First-principles data

GGA-PBEsol predicts that a (110)-oriented monoclinic Li2CaBr4 surface (C2/m) (12.1 Å film) has an IP of 7.03 eV. GGA-PBEsol gives a (101)-oriented tetragonal TaNb2Ge2 surface (P4/mbm) (9.4 Å film) an average DOS within approximately ±0.2 eV of the Fermi level of 0.614 states/eV per atom. PBEsol+D3(BJ) predicts that Te substituting for Se (next to 3 Cd and 1 Hg) in Cd2Hg2SSe3 (R3m) (1 in 12) (remark: doubtful: it includes the strain energy of another functional's geometry) has a substitution energy of 0.47 eV. HSE06+D3 gives a 2D sheet of orthorhombic GeSSe (Pmm2) (3 layers) a calculated band gap of 0.74 eV. GGA-PBEsol gives Pt2Ge (P31m) a cell parameter a of 6.759 angstrom and a lattice parameter c of 3.460 angstrom. GGA-PBEsol gives tetragonal ZrTi3PdAu (I4/mmm) an average DOS within approximately ±0.4 eV of the Fermi level of 0.890 states/eV per atom, a highest Γ-point phonon frequency of the simulation cell of 281.7 cm^-1 and an enthalpy of mixing ΔH_mix from the P4/mmm end members Zr4PdAu and Ti4PdAu of 32.99 meV per atom. HSE06 gives a neutral vacant zirconium site (site 2 of 3) in monoclinic Zr5TiN6 (C2/m) (36-atom cell) an average DOS within approximately ±0.4 eV of the Fermi level of 0.265 states/eV per atom. GGA-PBEsol gives the (001) surface of KICl2 (C2/c) (13.0 Å film) a conduction band minimum below the vacuum level of 3.96 eV. r²SCAN+SOC gives a substitutional rhodium impurity at the silicon site in fluorite-type CoSi2 (Fm-3m) (1 in 16) an average DOS within approximately ±0.4 eV of the Fermi level of 0.334 states/eV per atom. r²SCAN predicts that a (110)-oriented tetragonal Mn2Fe3Pt2Ni3 surface (P4mm) (5.5 Å film) (remark: not the ground state; doubtful) has an average DOS within approximately ±0.2 eV of the Fermi level of 0.584 states/eV per atom and a spin polarisation in the vicinity of the Fermi level of -33.09 %. LDA predicts that a substitutional niobium impurity at the titanium site in trigonal TiSi2 (P3212) (1 in 9) (remark: doubtful: it includes the strain energy of another functional's geometry) has a substitution energy of -0.07 eV. HSE06 predicts that a substitutional germanium impurity at the indium site (site 2 of 3) in trigonal In3B3P5As (P3m1) (1 in 9) has an average DOS within approximately ±0.4 eV of the Fermi level of 0.147 states/eV per atom. r²SCAN gives a (11-20)-oriented hexagonal BaCaS2 surface (P63/mmc) (8.3 Å film) a conduction band minimum below the vacuum level of 1.43 eV. GGA-PBEsol predicts that a substitutional tantalum impurity at the scandium site in tetragonal Sc2Pt9Ni (P4/mmm) (1 in 4) (remark: doubtful) has a total magnetic moment per cell of 2.536 μB and a maximum site-projected spin moment of 0.722 μB. HSE06 predicts that monoclinic H2Al2TeSeO10 (C2) (remark: doubtful: the cell and its end members may not have kept one structure) has an enthalpy of mixing ΔH_mix from the C2/c end members HAlTeO5 and HAlSeO5 of 6.271 meV per atom. In the lab, CaMoO4 (I41/a) shows a volume of 12.98 Å³/atom (diffraction). HSE06 predicts that scheelite-type CaMoO4 (I41/a) has a volume of 13.1 Å3/atom.